Computed values

[PET-MAD-S 1.6 (machine-learned potential)] Ag₃Cu₃La₂Sr (P-62m), -1.6% axial strain in the [11-20] direction: strain energy = 0.938 meV/atom, tension-positive uniaxial stress = -0.779 GPa
[Stillinger-Weber (force field)] ordered ZnSe₀.₃₇₅Te₀.₆₂₅ (P3m1): mean atomic volume = 26.3 Å^3/atom
[LDA+U] ReU₃O₁₂ (Im-3m): largest single-site spin moment (m_max) = 0.212 Bohr magnetons
[DFT-r2SCAN] Ni₂UP₂ (I4/mmm): mean density of states in a window of roughly ±0.2 eV centred on E_F = 0.774 states/eV per atom, near-E_F spin polarization = 39.82 %, largest single-site spin moment (m_max) = 2.088 Bohr magnetons
[PET-OMat-S (machine-learned potential)] AgScLa₂ (I4/mmm): E_form = -0.09 eV per atom
[DFT (LDA)] Al₅CoIr₄ (P4/mmm): net magnetic moment μ = 0.00 μ_B/atom
[DFT (LDA)] GaBi₂SbTe₆ (Pm), ordering with Pm symmetry, 30% of pairs unlike: mean density of states in a window of roughly ±0.4 eV centred on E_F = 0.244 states/eV per atom
[DFT-HSE06] Cu₂Ag₂EuBaGe₄ (C222), +2% axial strain in the [001] direction: net magnetic moment μ = 0.70 μ_B/atom
[HISS] Al₇Co₅ (Amm2), sheared by +3% between the [100] and [010] axes: calculated energy gap = 0.00 eV
[MVS] Co₂Ca₂N₃ (C2/m), pressurized to 5 GPa: calculated energy gap = 0.00 eV
[PET-OMAD-S+D3(BJ) (machine-learned potential)] TeSe₃O₈ (Pm), +2% axial strain in the [010] direction: mean atomic volume = 13.9 Å^3/atom
[DFT-HSE06] BiNb₂S₆ (C2/m), -1.5% biaxial strain parallel to (001): calculated energy gap = 0.00 eV
[DFT-r2SCAN] NiFeZr₄ (I422): mean density of states in a window of roughly ±0.2 eV centred on E_F = 1.082 states/eV per atom, Hill shear modulus = 25.77 GPa, polycrystalline Young's modulus (Hill) = 72.14 GPa, single-crystal elastic constant C11 = 165.6 GPa, single-crystal elastic constant C12 = 150.1 GPa, single-crystal elastic constant C13 = 75.17 GPa
[DFT-PBEsol] In₃Ti₂Hf₃ (Immm): E_form = -0.19 eV per atom
[DFT-HSE06] Ca₃PbS₄ (Cmmm): calculated energy gap = 3.14 eV
[DFT-r2SCAN] Rh₂FeGe (I4/mmm), uud state: mean density of states in a window of roughly ±0.4 eV centred on E_F = 0.497 states/eV per atom, near-E_F spin polarization = -10.98 %, largest single-site spin moment (m_max) = 3.320 Bohr magnetons, energy referenced to the calculation started from parallel spins = 89.76 meV per Fe atom
[TM] Mo₅VSi₂ (P-4m2): E_form = -0.46 eV per atom
[r²SCAN0] tetragonal SrHfO3 (I4/mcm), +0.75% uniaxial strain along [110]: calculated E_g^dir = 6.792 eV [lab value: SrHfO3 (Pnma): band gap 6.1 eV (film, spectroscopic ellipsometry)]
[DFT (LDA)] Mo₂S₂SeTe, sheet, +2.4% in-plane biaxial strain (remark: doubtful): electron affinity (EA) = 4.70 eV
[PBEsol+U] CaCoS2O8 (C2/m): calculated energy gap = 2.36 eV
[MVS] Sc₂SSeTe (Pm): hole effective mass m_h* harmonically averaged over directions = 0.439 m₀
[HSE06+D3] C23H25NO4 (P-1): lattice constant a = 9.520 angstrom, unit cell dimension b = 10.30 angstrom, c-axis lattice parameter = 11.02 angstrom, volumetric mass density = 1.275 g/cm³, nearest-neighbor distance averaged over all atoms = 1.146 angstrom, shortest N nearest-neighbour distance = 1.025 angstrom
[DFT-PBEsol] Cd₂OSe (P4/nmm): E_form = -0.71 eV per atom
[DFT (LDA)] ZnCuTe₂ (P3m1): mean density of states in a window of roughly ±0.2 eV centred on E_F = 0.503 states/eV per atom, average v_F = 4.634 10⁵ m/s